Relaxed structures from a DFT study of vanadium (V, which isn't a vacancy) on Si's site in Si2CN4 (Aea2)

They can include metastable forms and reference structures, such as a clean host or a free molecule. Learned potentials proposed many of the starting structures, and made any amorphous part.

A periodic cell (C24N96Si47V, charge -2, atomic moments summing to 2.6 μB), relaxed in r2SCAN:
168
Lattice="0 -13.9259 0 0 0 -14.5487 10.9346 -6.963 -7.2743" pbc="T T T"
C 10.71 -7.214 -21.116
N 10.158 -16.804 -21.041
N 10.482 -20.017 -20.756
Si 7.65 -18.11 -19.394
Si 10.344 -16.686 -19.398
Si 8.777 -9.8 -19.426
N 8.414 -8.177 -19.157
C 8.149 -6.999 -19.155
N 7.838 -5.838 -19.076
C 10.895 -13.926 -18.954
N 10.557 -15.076 -18.844
N 7.553 -10.761 -18.666
N 10.28 -10.175 -18.667
N 8.866 -17.187 -18.607
Si 8.706 -16.785 -16.96
Si 7.712 -11.128 -16.992
Si 4.964 -9.807 -16.987
Si 10.434 -9.768 -17.003
Si 5.978 -4.162 -16.969
N 10.797 -8.133 -16.773
C 5.468 -6.981 -16.752
N 8.272 -15.165 -16.676
C 8.187 -13.963 -16.736
N 8.096 -12.757 -16.733
N 5.381 -8.183 -16.736
N 5.556 -5.778 -16.709
N 3.46 -10.172 -16.258
N 7.493 -17.761 -16.207
N 10.233 -17.105 -16.216
N 6.198 -10.772 -16.244
N 8.924 -10.145 -16.24
N 4.776 -3.178 -16.22
Si 6.037 -11.101 -14.56
Si 3.266 -9.865 -14.563
Si 8.768 -9.785 -14.564
Si 7.648 -18.082 -14.532
Si 4.921 -16.738 -14.547
Si 10.388 -16.743 -14.55
V 0.321 -11.472 -14.467
Si 2.243 -4.224 -14.543
N 5.303 -15.113 -14.284
N 10.728 -15.104 -14.285
C 5.486 -13.921 -14.312
C 10.922 -13.916 -14.326
N 5.68 -12.732 -14.278
N 2.906 -8.207 -14.347
N 8.385 -8.16 -14.308
C 2.825 -7.01 -14.345
C 8.198 -6.97 -14.301
N 2.778 -5.799 -14.284
N 8.01 -5.781 -14.229
N 0.095 -1.393 -14.197
N 6.136 -17.709 -13.79
N 8.873 -17.113 -13.804
N 2.178 -10.862 -13.802
N 7.561 -10.758 -13.813
N 4.848 -10.104 -13.836
N 10.279 -10.127 -13.802
N 0.699 -3.988 -13.813
N 3.407 -3.165 -13.801
Si 2.189 -11.084 -12.159
Si 4.945 -9.779 -12.153
Si 8.733 -16.745 -12.126
Si 7.701 -11.097 -12.13
Si 10.434 -9.777 -12.119
Si 0.573 -4.202 -12.114
Si 5.991 -4.136 -12.114
Si 3.267 -2.771 -12.132
N 2.945 -15.072 -11.862
N 8.321 -15.118 -11.892
C 8.2 -13.92 -11.896
N 5.326 -8.149 -11.87
C 5.466 -6.953 -11.883
C 2.711 -13.885 -11.812
N 8.072 -12.72 -11.846
N 10.825 -8.159 -11.849
N 5.608 -5.755 -11.829
N 2.493 -12.709 -11.683
N 0.3 -5.804 -11.695
N 7.511 -17.711 -11.375
N 10.246 -17.087 -11.407
N 6.182 -10.733 -11.396
N 0.695 -10.639 -11.382
N 3.451 -10.142 -11.379
N 8.914 -10.125 -11.377
N 2.069 -3.749 -11.372
N 4.784 -3.151 -11.377
Si 7.668 -18.078 -9.696
Si 10.439 -16.828 -9.688
Si 4.943 -16.72 -9.703
Si 0.535 -11.062 -9.735
Si 6.021 -11.085 -9.72
Si 3.285 -9.766 -9.723
Si 8.78 -9.796 -9.687
Si 2.23 -4.12 -9.703
C 10.928 -13.985 -9.474
C 0.01 -13.896 -9.521
C 5.47 -13.9 -9.476
N 0.156 -12.701 -9.473
N 2.929 -8.129 -9.455
C 8.204 -6.984 -9.459
C 2.775 -6.934 -9.469
N 7.955 -5.806 -9.47
N 10.726 -15.167 -9.431
N 5.291 -15.09 -9.444
N 5.647 -12.708 -9.441
N 8.44 -8.167 -9.399
N 2.626 -5.738 -9.421
N 6.154 -17.687 -8.95
N 2.05 -10.709 -8.963
N 7.533 -10.747 -8.964
N 4.804 -10.12 -8.968
N 0.716 -3.759 -8.953
N 8.901 -17.169 -8.946
N 10.275 -10.208 -8.947
N 3.433 -3.143 -8.944
Si 8.699 -16.703 -7.278
N 7.975 -15.144 -7.263
Si 2.208 -11.073 -7.293
Si 7.695 -11.127 -7.291
Si 10.47 -9.874 -7.258
Si 4.97 -9.77 -7.295
Si 0.553 -4.134 -7.284
Si 5.993 -4.127 -7.273
Si 3.271 -2.793 -7.268
C 8.029 -13.947 -7.153
C 2.729 -13.902 -7.051
C 5.456 -6.947 -7.06
N 2.875 -15.099 -6.994
N 2.58 -12.707 -7.05
N 8.061 -12.745 -7
N 5.36 -8.149 -7.016
N 0.177 -5.761 -7.035
N 5.542 -5.745 -7.048
N 3.451 -10.121 -6.558
N 7.503 -17.744 -6.519
N 0.697 -10.719 -6.537
N 6.18 -10.746 -6.545
N 8.917 -10.179 -6.543
N 2.064 -3.78 -6.527
N 4.784 -3.145 -6.518
Si 0.552 -11.084 -4.851
Si 6.039 -11.107 -4.869
Si 3.307 -9.794 -4.875
Si 2.215 -4.153 -4.853
Si 4.931 -16.737 -4.834
N 0.165 -12.727 -4.655
C 0.028 -13.921 -4.638
C 5.471 -13.922 -4.609
N 5.667 -12.733 -4.614
N 2.938 -8.164 -4.601
C 2.769 -6.972 -4.634
N 2.603 -5.778 -4.614
N 5.27 -15.108 -4.546
N 2.108 -10.782 -4.174
N 6.138 -17.704 -4.089
N 4.826 -10.14 -4.126
N 0.7 -3.809 -4.105
N 3.416 -3.182 -4.093
Si 2.214 -11.122 -2.466
Si 0.55 -4.207 -2.429
Si 3.249 -2.836 -2.41
N 2.692 -12.753 -2.265
C 2.766 -13.951 -2.221
N 0.179 -5.826 -2.2
N 2.851 -15.156 -2.127
N 0.707 -10.849 -1.847
N 2.064 -3.851 -1.674

A periodic cell (C24N96Si47V, atomic moments summing to 0.9 μB), relaxed in r2SCAN:
168
Lattice="0 -13.9259 0 0 0 -14.5487 10.9346 -6.963 -7.2743" pbc="T T T"
N 10.702 -19.824 -21.541
N 10.906 -8.303 -21.516
C 10.796 -7.104 -21.549
N 10.176 -16.9 -21.025
Si 7.665 -18.072 -19.386
Si 8.743 -9.78 -19.403
Si 10.37 -16.692 -19.342
N 8.36 -8.156 -19.154
C 8.198 -6.962 -19.161
N 8.035 -5.769 -19.106
N 10.751 -15.099 -18.955
C 10.925 -13.909 -19.025
N 7.529 -10.752 -18.652
N 10.261 -10.124 -18.654
N 8.862 -17.1 -18.616
Si 7.683 -11.11 -16.976
Si 4.952 -9.787 -16.982
Si 10.413 -9.773 -16.974
Si 5.992 -4.153 -16.965
Si 8.715 -16.746 -16.945
N 8.335 -15.126 -16.664
C 8.196 -13.929 -16.712
N 8.055 -12.732 -16.697
N 5.322 -8.165 -16.706
N 10.78 -8.149 -16.702
C 5.47 -6.97 -16.731
N 5.619 -5.775 -16.694
N 7.503 -17.724 -16.21
N 10.242 -17.104 -16.221
N 6.167 -10.756 -16.23
N 3.437 -10.151 -16.239
N 8.899 -10.138 -16.227
N 4.775 -3.184 -16.217
Si 6.015 -11.113 -14.553
Si 3.287 -9.789 -14.564
Si 7.663 -18.077 -14.537
Si 4.932 -16.746 -14.543
Si 10.402 -16.744 -14.547
V 0.418 -11.163 -14.533
Si 8.742 -9.783 -14.549
Si 2.219 -4.175 -14.539
N 5.311 -15.123 -14.28
N 10.779 -15.12 -14.281
C 5.474 -13.929 -14.31
N 5.637 -12.735 -14.28
N 2.918 -8.17 -14.293
N 8.364 -8.161 -14.274
C 2.786 -6.974 -14.313
C 8.203 -6.966 -14.3
N 2.661 -5.777 -14.27
N 8.043 -5.772 -14.263
N 6.148 -17.715 -13.791
N 8.883 -17.1 -13.802
N 7.529 -10.758 -13.802
N 2.086 -10.748 -13.794
N 4.802 -10.14 -13.809
N 10.256 -10.138 -13.796
N 0.687 -3.9 -13.792
N 3.411 -3.169 -13.796
Si 8.731 -16.745 -12.127
Si 2.199 -11.1 -12.119
Si 7.678 -11.107 -12.123
Si 4.94 -9.783 -12.131
Si 10.415 -9.785 -12.119
Si 0.543 -4.155 -12.099
Si 5.995 -4.145 -12.117
Si 3.269 -2.809 -12.119
C 2.727 -13.921 -11.874
C 8.209 -13.925 -11.879
N 5.315 -8.159 -11.858
C 5.468 -6.964 -11.883
N 2.9 -15.113 -11.843
N 8.365 -15.12 -11.846
N 2.552 -12.728 -11.844
N 8.054 -12.73 -11.848
N 10.803 -8.164 -11.85
N 5.62 -5.769 -11.847
N 0.163 -5.755 -11.742
N 7.513 -17.71 -11.373
N 10.25 -17.108 -11.397
N 6.158 -10.751 -11.382
N 0.671 -10.737 -11.388
N 3.425 -10.139 -11.374
N 8.894 -10.134 -11.375
N 2.057 -3.777 -11.367
N 4.783 -3.172 -11.37
Si 7.67 -18.087 -9.7
Si 10.409 -16.779 -9.717
Si 4.943 -16.739 -9.694
Si 0.527 -11.1 -9.705
Si 6.003 -11.104 -9.706
Si 3.269 -9.774 -9.701
Si 8.752 -9.794 -9.694
Si 2.212 -4.138 -9.691
C 0.003 -13.918 -9.464
C 5.471 -13.92 -9.462
C 2.744 -6.955 -9.455
C 8.223 -6.981 -9.454
N 8.001 -5.798 -9.472
N 10.801 -15.168 -9.405
N 5.308 -15.113 -9.438
N 0.159 -12.724 -9.438
N 5.633 -12.726 -9.425
N 2.899 -8.15 -9.429
N 8.446 -8.164 -9.379
N 2.589 -5.761 -9.42
N 2.045 -10.74 -8.961
N 7.513 -10.739 -8.954
N 4.786 -10.137 -8.959
N 6.165 -17.701 -8.942
N 8.912 -17.154 -8.939
N 10.251 -10.213 -8.946
N 0.695 -3.779 -8.948
N 3.428 -3.169 -8.945
Si 8.676 -16.7 -7.287
Si 2.206 -11.102 -7.285
Si 7.664 -11.099 -7.28
Si 10.418 -9.889 -7.269
Si 4.942 -9.776 -7.285
Si 0.537 -4.143 -7.273
Si 5.998 -4.141 -7.267
Si 3.271 -2.812 -7.27
N 8.114 -15.115 -7.175
C 8.096 -13.913 -7.111
N 2.894 -15.115 -7.002
C 2.74 -13.92 -7.042
N 2.586 -12.725 -7.021
N 8.062 -12.714 -6.999
N 5.323 -8.155 -7.011
C 0.004 -6.963 -7.04
C 5.471 -6.959 -7.04
N 0.164 -5.768 -7.012
N 5.619 -5.764 -7.008
N 7.512 -17.715 -6.513
N 0.689 -10.752 -6.535
N 6.154 -10.746 -6.53
N 8.892 -10.155 -6.526
N 3.428 -10.132 -6.543
N 2.052 -3.783 -6.526
N 4.782 -3.171 -6.517
Si 0.546 -11.112 -4.859
Si 6.013 -11.11 -4.854
Si 3.283 -9.782 -4.866
Si 2.208 -4.15 -4.853
Si 4.936 -16.745 -4.84
N 5.314 -15.122 -4.566
C 0.02 -13.931 -4.61
C 5.473 -13.928 -4.607
N 0.174 -12.736 -4.584
N 5.632 -12.733 -4.588
N 2.9 -8.162 -4.586
C 2.746 -6.967 -4.62
N 2.592 -5.772 -4.591
N 6.147 -17.719 -4.091
N 2.079 -10.77 -4.136
N 4.797 -10.14 -4.111
N 0.692 -3.804 -4.101
N 3.418 -3.18 -4.096
Si 2.249 -11.137 -2.462
Si 0.545 -4.188 -2.431
Si 3.259 -2.841 -2.417
C 2.755 -13.953 -2.193
N 2.65 -12.752 -2.187
C 0.026 -7.011 -2.189
N 0.188 -5.818 -2.184
N 2.864 -15.151 -2.136
N 0.71 -10.811 -1.778
N 2.05 -3.82 -1.668

A periodic cell (C12N48Si23V, charge +1), relaxed in HSE06:
84
Lattice="10.9346 0 0 5.4673 -6.963 -7.2743 5.4673 6.963 -7.2743" pbc="T T T"
C 10.922 -0.092 -14.292
C 16.399 0 -14.317
N 13.824 -1.183 -11.862
N 19.29 -1.186 -11.883
C 13.671 0.004 -11.907
C 19.137 0.003 -11.901
N 13.515 1.194 -11.907
N 18.988 1.192 -11.87
Si 7.728 -4.163 -9.735
Si 13.146 -4.156 -9.704
Si 10.428 -2.807 -9.711
Si 15.85 -2.777 -9.73
Si 11.457 2.817 -9.692
Si 16.937 2.813 -9.708
Si 8.722 4.14 -9.685
Si 14.198 4.151 -9.689
C 10.937 0.004 -9.464
C 16.416 0.001 -9.46
N 10.783 -1.185 -9.434
N 16.265 -1.19 -9.413
N 11.09 1.192 -9.441
N 16.569 1.185 -9.447
N 11.637 -3.781 -8.953
N 17.112 -3.764 -8.998
N 8.91 -3.183 -8.959
N 12.972 3.185 -8.951
N 14.372 -3.187 -8.947
N 7.507 3.171 -8.945
N 10.241 3.788 -8.948
N 15.711 3.761 -8.95
Si 11.47 -4.158 -7.28
V 5.982 -4.147 -7.289
Si 8.777 -2.788 -7.295
Si 14.151 -2.794 -7.286
Si 7.678 2.805 -7.274
Si 13.12 2.82 -7.277
Si 15.864 4.057 -7.274
Si 10.398 4.153 -7.273
C 13.643 0.009 -7.056
N 5.613 -5.85 -7.009
N 11.086 -5.775 -7.019
N 8.347 -1.195 -7.014
N 13.791 -1.181 -7.036
C 8.216 -0.002 -7.043
N 8.079 1.185 -7.021
N 13.493 1.194 -7.026
N 5.312 5.696 -6.984
N 10.772 5.776 -7.014
N 7.536 -3.758 -6.513
N 12.984 -3.793 -6.526
N 10.261 -3.176 -6.528
N 15.677 -3.134 -6.493
N 6.157 3.129 -6.522
N 11.613 3.18 -6.527
N 8.879 3.793 -6.53
N 14.353 3.765 -6.527
Si 11.465 2.816 -4.853
Si 8.726 4.151 -4.859
Si 14.204 4.154 -4.859
Si 7.681 -4.142 -4.813
Si 13.138 -4.148 -4.846
Si 4.929 -2.791 -4.797
Si 10.411 -2.808 -4.85
Si 6.004 2.812 -4.838
N 5.321 -1.18 -4.566
N 10.78 -1.18 -4.602
C 5.471 0.009 -4.582
C 10.935 0.008 -4.611
N 11.09 1.197 -4.565
N 5.623 1.195 -4.545
N 6.153 -3.784 -4.1
N 11.623 -3.782 -4.103
N 3.414 -3.176 -4.086
N 8.895 -3.167 -4.093
N 7.518 3.182 -4.1
N 12.993 3.173 -4.116
N 4.787 3.795 -4.11
N 10.246 3.797 -4.112
N 2.875 -1.193 -2.153
C 2.723 -0.008 -2.182
C 8.221 0.001 -2.181
N 2.562 1.182 -2.151
N 8.063 1.189 -2.167
N 8.385 -1.185 -2.14

A periodic cell (C12N48Si23V, net moment 1 μB), relaxed in HSE06 with forces of up to 0.12 eV/Å left:
84
Lattice="10.9346 0 0 5.4673 -6.963 -7.2743 5.4673 6.963 -7.2743" pbc="T T T"
C 10.83 -0.13 -14.287
C 16.404 0.017 -14.33
N 19.302 -1.184 -11.913
C 13.675 0.025 -11.876
C 19.14 0.003 -11.906
N 13.498 1.21 -11.864
N 13.852 -1.161 -11.835
N 18.975 1.189 -11.848
Si 7.728 -4.172 -9.736
Si 13.154 -4.147 -9.704
Si 10.426 -2.803 -9.713
Si 15.892 -2.843 -9.709
Si 11.456 2.837 -9.704
Si 16.94 2.775 -9.707
Si 8.705 4.13 -9.673
Si 14.218 4.149 -9.688
N 10.77 -1.168 -9.47
C 10.934 0.019 -9.486
C 16.432 -0.045 -9.464
N 16.572 1.144 -9.475
N 11.097 1.206 -9.451
N 16.292 -1.234 -9.396
N 17.126 -3.842 -9.034
N 8.916 -3.183 -8.964
N 12.971 3.205 -8.96
N 11.649 -3.756 -8.949
N 14.392 -3.218 -8.939
N 7.511 3.13 -8.938
N 15.719 3.722 -8.949
N 10.235 3.796 -8.946
V 5.9 -4.185 -7.255
Si 11.472 -4.131 -7.276
Si 8.751 -2.806 -7.292
Si 14.152 -2.764 -7.289
Si 7.698 2.795 -7.261
Si 13.134 2.836 -7.287
Si 15.898 4.05 -7.275
Si 10.405 4.165 -7.275
N 13.592 -1.175 -7.181
N 8.352 -1.186 -7.053
C 13.569 0.022 -7.12
N 5.292 -5.891 -7.011
N 11.079 -5.756 -7.031
C 8.259 0.007 -7.042
N 8.175 1.201 -6.979
N 13.529 1.215 -7.021
N 5.451 5.639 -6.978
N 10.794 5.79 -7.031
N 7.545 -3.763 -6.52
N 12.986 -3.783 -6.522
N 10.261 -3.156 -6.529
N 15.651 -2.985 -6.476
N 6.165 3.071 -6.522
N 11.625 3.193 -6.53
N 8.883 3.823 -6.529
N 14.37 3.775 -6.538
Si 11.477 2.824 -4.856
Si 8.743 4.175 -4.851
Si 14.22 4.151 -4.869
Si 7.675 -4.119 -4.843
Si 13.138 -4.148 -4.849
Si 4.905 -2.763 -4.792
Si 10.415 -2.809 -4.848
Si 6.021 2.811 -4.832
N 10.811 -1.185 -4.588
C 10.954 0.006 -4.616
N 11.098 1.196 -4.592
C 5.458 0.02 -4.489
N 5.662 1.198 -4.5
N 5.253 -1.158 -4.409
N 6.148 -3.76 -4.109
N 11.62 -3.798 -4.102
N 3.397 -3.178 -4.071
N 8.894 -3.151 -4.094
N 7.532 3.203 -4.1
N 13.01 3.171 -4.132
N 4.8 3.797 -4.114
N 10.26 3.8 -4.115
C 2.742 -0.026 -2.19
C 8.235 -0.001 -2.181
N 2.675 1.171 -2.215
N 8.017 1.175 -2.209
N 2.808 -1.221 -2.11
N 8.454 -1.179 -2.104

A periodic cell (C12N48Si23V, charge -1, net moment 2 μB), relaxed in HSE06 with forces of up to 0.15 eV/Å left:
84
Lattice="10.9346 0 0 5.4673 -6.963 -7.2743 5.4673 6.963 -7.2743" pbc="T T T"
C 16.396 0.03 -14.342
C 10.772 -0.189 -14.199
N 19.336 -1.182 -11.926
N 13.882 -1.135 -11.873
C 19.145 0.002 -11.916
N 18.942 1.182 -11.851
C 13.667 0.046 -11.843
N 13.452 1.222 -11.753
Si 7.714 -4.161 -9.745
Si 13.17 -4.131 -9.704
Si 15.919 -2.864 -9.713
Si 10.429 -2.803 -9.719
Si 16.946 2.774 -9.708
Si 11.462 2.855 -9.719
Si 8.702 4.133 -9.668
Si 14.235 4.156 -9.683
N 10.756 -1.154 -9.511
C 10.931 0.031 -9.511
C 16.414 -0.041 -9.477
N 16.567 1.149 -9.48
N 11.099 1.219 -9.463
N 16.254 -1.224 -9.422
N 17.133 -3.847 -9.087
N 11.665 -3.736 -8.95
N 8.933 -3.202 -8.97
N 12.975 3.22 -8.961
N 14.411 -3.227 -8.931
N 7.52 3.113 -8.937
N 15.732 3.724 -8.947
N 10.238 3.8 -8.946
Si 11.482 -4.111 -7.278
Si 8.736 -2.867 -7.285
Si 14.161 -2.743 -7.283
N 13.511 -1.171 -7.261
Si 7.71 2.761 -7.263
Si 13.137 2.842 -7.291
Si 15.93 4.044 -7.269
Si 10.402 4.171 -7.279
V 5.832 -4.255 -7.238
C 13.52 0.023 -7.159
N 11.082 -5.744 -7.055
N 8.343 -1.22 -7.077
C 8.271 -0.028 -7.058
N 8.213 1.173 -6.99
N 13.506 1.216 -7.024
N 10.775 5.804 -7.033
N 16.048 -5.976 -6.891
N 5.534 5.582 -6.906
N 14.386 3.766 -6.551
N 7.596 -3.836 -6.511
N 12.992 -3.777 -6.521
N 10.281 -3.135 -6.532
N 15.635 -2.886 -6.465
N 6.173 3.016 -6.527
N 11.63 3.213 -6.537
N 8.882 3.811 -6.536
Si 7.674 -4.102 -4.851
Si 11.49 2.842 -4.86
Si 14.239 4.146 -4.885
Si 8.755 4.195 -4.861
Si 13.142 -4.144 -4.85
Si 10.42 -2.8 -4.849
Si 4.891 -2.728 -4.801
Si 6.043 2.805 -4.831
N 10.812 -1.173 -4.579
C 10.959 0.017 -4.626
N 11.106 1.207 -4.625
N 5.726 1.191 -4.475
C 5.456 0.028 -4.421
N 5.187 -1.133 -4.292
N 13.031 3.172 -4.155
N 11.624 -3.788 -4.1
N 6.146 -3.72 -4.114
N 3.397 -3.187 -4.059
N 8.907 -3.142 -4.086
N 7.547 3.227 -4.1
N 4.812 3.784 -4.121
N 10.267 3.815 -4.133
N 2.69 1.166 -2.272
C 2.74 -0.028 -2.204
C 8.248 0.008 -2.181
N 8.005 1.179 -2.231
N 2.788 -1.226 -2.089
N 8.484 -1.166 -2.089

A periodic cell (C12N48Si23V, charge -2, net moment 3 μB), relaxed in HSE06 with forces of up to 0.14 eV/Å left:
84
Lattice="10.9346 0 0 5.4673 -6.963 -7.2743 5.4673 6.963 -7.2743" pbc="T T T"
C 16.387 0.038 -14.352
C 10.741 -0.238 -13.846
N 10.531 0.885 -13.527
N 19.38 -1.199 -11.908
N 13.867 -1.127 -11.884
C 19.114 -0.029 -11.902
C 13.66 0.057 -11.826
N 18.812 1.129 -11.836
N 13.458 1.232 -11.707
Si 7.705 -4.161 -9.747
Si 13.193 -4.113 -9.7
Si 15.948 -2.864 -9.695
Si 10.434 -2.812 -9.722
Si 16.941 2.788 -9.707
Si 11.477 2.864 -9.723
Si 8.71 4.112 -9.677
Si 14.24 4.157 -9.683
N 10.77 -1.156 -9.544
C 10.943 0.031 -9.536
C 16.411 -0.024 -9.474
N 11.109 1.219 -9.48
N 16.529 1.173 -9.468
N 16.283 -1.21 -9.433
N 17.134 -3.871 -9.132
N 11.679 -3.736 -8.955
N 8.943 -3.212 -8.972
N 14.412 -3.186 -8.94
N 7.519 3.111 -8.933
N 12.985 3.217 -8.948
N 15.74 3.75 -8.938
N 10.242 3.79 -8.937
Si 11.501 -4.103 -7.279
Si 8.745 -2.883 -7.279
Si 14.198 -2.743 -7.268
Si 7.713 2.753 -7.261
Si 13.139 2.836 -7.279
Si 15.945 4.063 -7.254
Si 10.397 4.172 -7.273
V 5.81 -4.467 -7.208
N 13.482 -1.182 -7.245
N 11.079 -5.738 -7.073
N 8.38 -1.219 -7.099
C 8.3 -0.03 -7.075
C 13.495 0.01 -7.145
N 8.244 1.174 -7.006
N 13.484 1.206 -7.01
N 10.759 5.812 -7.041
N 5.567 5.57 -6.882
N 14.394 3.76 -6.554
N 7.649 -3.858 -6.507
N 13.016 -3.803 -6.524
N 10.314 -3.113 -6.538
N 15.648 -2.856 -6.472
N 6.172 2.984 -6.531
N 11.634 3.23 -6.529
N 8.878 3.815 -6.535
Si 7.675 -4.095 -4.867
Si 10.421 -2.788 -4.85
Si 14.263 4.127 -4.887
Si 8.76 4.208 -4.861
Si 13.141 -4.173 -4.849
Si 4.892 -2.749 -4.831
Si 6.063 2.773 -4.833
Si 11.494 2.862 -4.845
N 10.796 -1.155 -4.573
C 10.948 0.035 -4.628
N 11.094 1.224 -4.637
N 5.806 1.154 -4.454
C 5.452 0.007 -4.408
N 5.104 -1.131 -4.287
N 13.056 3.153 -4.172
N 11.631 -3.766 -4.099
N 6.174 -3.67 -4.094
N 3.419 -3.258 -4.051
N 8.919 -3.146 -4.079
N 7.559 3.228 -4.1
N 4.831 3.75 -4.12
N 10.274 3.849 -4.133
N 2.7 1.157 -2.27
C 2.748 -0.039 -2.226
C 8.256 0.019 -2.174
N 8.069 1.203 -2.194
N 2.793 -1.24 -2.137
N 8.441 -1.166 -2.11

A periodic cell (C12N48Si23V, charge -3, net moment 4 μB), relaxed in HSE06 with forces of up to 0.12 eV/Å left:
84
Lattice="10.9346 0 0 5.4673 -6.963 -7.2743 5.4673 6.963 -7.2743" pbc="T T T"
C 16.443 0.041 -14.334
N 19.315 -1.218 -11.914
C 19.147 -0.029 -11.915
C 13.646 0.07 -11.85
N 18.955 1.151 -11.85
N 13.95 -1.099 -11.808
N 13.336 1.224 -11.843
Si 7.704 -4.193 -9.717
Si 13.189 -4.119 -9.702
Si 15.971 -2.948 -9.665
Si 10.432 -2.796 -9.716
Si 16.951 2.737 -9.695
Si 11.48 2.905 -9.695
Si 14.24 4.128 -9.692
N 10.758 -1.131 -9.561
C 10.941 0.055 -9.554
Si 8.71 4.124 -9.649
C 16.471 -0.097 -9.466
N 16.573 1.107 -9.46
N 11.118 1.243 -9.504
N 16.368 -1.285 -9.428
N 17.116 -4.003 -9.12
N 8.938 -3.197 -8.971
N 11.679 -3.72 -8.945
N 14.409 -3.194 -8.943
N 7.527 3.097 -8.92
N 12.988 3.215 -8.916
N 15.735 3.696 -8.941
N 10.234 3.793 -8.894
N 13.385 -1.176 -7.359
N 15.539 -6.098 -7.277
Si 11.525 -4.088 -7.268
Si 8.765 -2.827 -7.286
Si 14.201 -2.704 -7.282
Si 13.14 2.826 -7.255
Si 15.942 4.08 -7.263
N 8.551 -1.128 -7.183
C 13.44 0.006 -7.188
Si 7.717 2.798 -7.235
Si 10.407 4.181 -7.238
N 11.148 -5.737 -7.056
C 8.379 0.043 -7.069
C 15.961 6.735 -7.139
V 5.698 -4.417 -7.043
N 13.474 1.194 -6.987
N 10.807 5.816 -7.02
N 8.245 1.232 -6.911
N 5.527 5.61 -6.911
N 13.031 -3.761 -6.51
N 7.597 -3.678 -6.508
N 10.316 -3.135 -6.524
N 15.641 -2.622 -6.471
N 6.178 3.038 -6.52
N 11.632 3.215 -6.503
N 14.398 3.745 -6.542
N 8.878 3.866 -6.51
Si 7.598 -4.066 -4.904
Si 14.252 4.118 -4.878
Si 13.188 -4.164 -4.848
Si 10.425 -2.848 -4.83
Si 4.889 -2.704 -4.825
Si 6.053 2.803 -4.831
Si 11.5 2.821 -4.819
Si 8.77 4.229 -4.825
N 11.117 1.168 -4.659
C 10.964 -0.02 -4.617
N 10.808 -1.21 -4.537
N 5.756 1.188 -4.499
C 5.416 0.042 -4.375
N 5.086 -1.092 -4.182
N 13.061 3.129 -4.152
N 11.652 -3.828 -4.095
N 8.927 -3.222 -4.074
N 7.547 3.253 -4.093
N 4.824 3.773 -4.11
N 10.274 3.797 -4.112
N 6.199 -3.538 -4.02
N 3.417 -3.215 -4.029
N 2.808 1.148 -2.292
N 7.98 1.17 -2.289
N 8.46 -1.18 -2.155
C 2.788 -0.044 -2.189
C 8.232 -0.001 -2.23
N 2.778 -1.243 -2.045

A periodic cell (C12N48Si23V, charge +1), relaxed in DD-RSH-CAM with forces of up to 0.13 eV/Å left:
84
Lattice="10.9346 0 0 5.4673 -6.963 -7.2743 5.4673 6.963 -7.2743" pbc="T T T"
C 10.922 -0.09 -14.319
C 16.4 0 -14.337
N 13.854 -1.172 -11.886
N 19.321 -1.175 -11.908
C 13.672 0.003 -11.923
C 19.138 0.003 -11.922
N 13.487 1.182 -11.925
N 18.959 1.181 -11.896
Si 7.726 -4.161 -9.718
Si 13.143 -4.156 -9.689
Si 10.427 -2.808 -9.696
Si 15.849 -2.778 -9.713
Si 11.458 2.818 -9.678
Si 16.937 2.816 -9.692
Si 8.724 4.14 -9.674
Si 14.197 4.149 -9.677
N 10.756 -1.174 -9.461
C 10.939 0.004 -9.485
C 16.415 0.003 -9.482
N 11.121 1.181 -9.467
N 16.599 1.175 -9.473
N 16.233 -1.177 -9.442
N 17.119 -3.744 -8.961
N 11.645 -3.759 -8.93
N 8.919 -3.203 -8.936
N 14.381 -3.21 -8.925
N 7.496 3.199 -8.922
N 12.961 3.208 -8.927
N 15.698 3.739 -8.929
N 10.23 3.764 -8.925
V 5.985 -4.15 -7.271
Si 11.47 -4.157 -7.265
Si 8.775 -2.787 -7.28
Si 14.152 -2.793 -7.272
Si 7.676 2.808 -7.26
Si 13.121 2.82 -7.262
Si 15.863 4.06 -7.261
Si 10.398 4.152 -7.258
N 13.825 -1.17 -7.057
C 8.215 0 -7.063
C 13.645 0.009 -7.073
N 5.64 -5.857 -7.041
N 11.118 -5.786 -7.043
N 8.379 -1.182 -7.038
N 8.045 1.175 -7.046
N 13.464 1.182 -7.049
N 5.281 5.712 -7.016
N 10.744 5.787 -7.039
N 12.973 -3.768 -6.504
N 7.522 -3.74 -6.495
N 10.247 -3.201 -6.506
N 15.671 -3.167 -6.477
N 6.167 3.159 -6.498
N 11.625 3.204 -6.503
N 14.364 3.742 -6.503
N 8.89 3.77 -6.508
Si 7.68 -4.145 -4.799
Si 13.137 -4.147 -4.833
Si 4.93 -2.793 -4.788
Si 10.411 -2.809 -4.837
Si 6.004 2.812 -4.824
Si 11.464 2.816 -4.839
Si 8.726 4.149 -4.844
Si 14.202 4.153 -4.844
N 5.29 -1.171 -4.598
N 10.751 -1.171 -4.626
C 5.472 0.007 -4.609
C 10.936 0.007 -4.632
N 5.653 1.181 -4.578
N 11.119 1.184 -4.593
N 6.164 -3.761 -4.078
N 11.634 -3.759 -4.079
N 3.427 -3.201 -4.067
N 8.906 -3.193 -4.072
N 7.506 3.206 -4.077
N 12.978 3.199 -4.089
N 4.773 3.768 -4.086
N 10.234 3.77 -4.085
N 2.909 -1.18 -2.182
N 8.412 -1.175 -2.168
C 2.728 -0.006 -2.205
C 8.219 0 -2.203
N 2.539 1.173 -2.18
N 8.033 1.177 -2.192
